DFT results

Compound	Symmetry	Case	measured	Functional	Remark	Result
monoclinic Al3Pd7	C2/m, no. 12	-	-	r2SCAN+SOC	doubtful: it includes the strain energy of another functional's geometry	E_f -0.76 eV/atom
AgCuAlInS4	I-4	-	-	HSE03	-	cell volume per atom 21.4 Å^3/atom
orthorhombic Ag5Pd5Sn2	Pmm2, no. 25	ordering with Pmm2 symmetry, 58% of pairs unlike	-	MACE-MPA-0 (machine-learned potential)	-	ΘD (elastic) 222.4 K
tetragonal HfN2Zn	I41/amd, no. 141	-	-	RPA@r2SCAN	-	E_f -1.07 eV/atom
rhombohedral BiF6Ru	R-3, no. 148	-	-	r²SCAN	-	cell volume per atom 14.9 Å^3/atom
orthorhombic O6Pb2TiZr	Pmm2, no. 25	-	-	LDA	-	calculated bandgap 2.23 eV
monoclinic NiPt	P2/m, no. 10	-	NiPt (disordered, Fm-3m): saturation moment per atom = 0.25 μB (disordered, vibrating sample magnetometer)	PBEsol	-	net magnetization 0.49 μB/atom
orthorhombic CSe2	Cmce, no. 64	3 GPa	-	vdW-DF2	doubtful: it includes the strain energy of another functional's geometry	enthalpy relative to the P42/mnm phase -41.17 meV/atom
tetragonal CrPt3	I4/mmm, no. 139	magnetic ordering: ferromagnetic	-	r²SCAN	doubtful: it includes the strain energy of another functional's geometry	E_f -0.28 eV/atom
triclinic C7H9NO2S	P1, no. 1	2 GPa	C7H9NO2S (P1) at ambient pressure: volume = 10.14 Å³/atom (295 K, diffraction)	rVV10	doubtful: the cell isn't fully relaxed	cell volume per atom 8.6 Å^3/atom
rhombohedral HgMg2Se4Zn	R3m, no. 160	-	-	PBEsol	-	hole eff. mass (directional harmonic avg.) 0.213 m₀; Hill-averaged shear modulus GH 16.47 GPa; Young's modulus (Voigt–Reuss–Hill average) 44.66 GPa; C11 77.56 GPa; C12 38.80 GPa
Ta8Cr	I4/mmm	-	-	r²SCAN	-	incompressibility 206 GPa
Ba2SrCaS4	P2/m	-	-	HSE06	-	cell volume per atom 29.0 Å^3/atom
orthorhombic Fe4PdPt3	Pmmm, no. 47	-	-	EAM (force field)	-	incompressibility 205 GPa
orthorhombic Ag2GeO4Pb	I222, no. 23	12 GPa	-	SCAN	-	cell volume per atom 13.3 Å^3/atom
monoclinic BiS6SbSc2	Cm, no. 8	in the unit cell of Sc2BiSbSe6	-	r2SCAN+rVV10+SOC	-	hole eff. mass (directional harmonic avg.) 0.698 m₀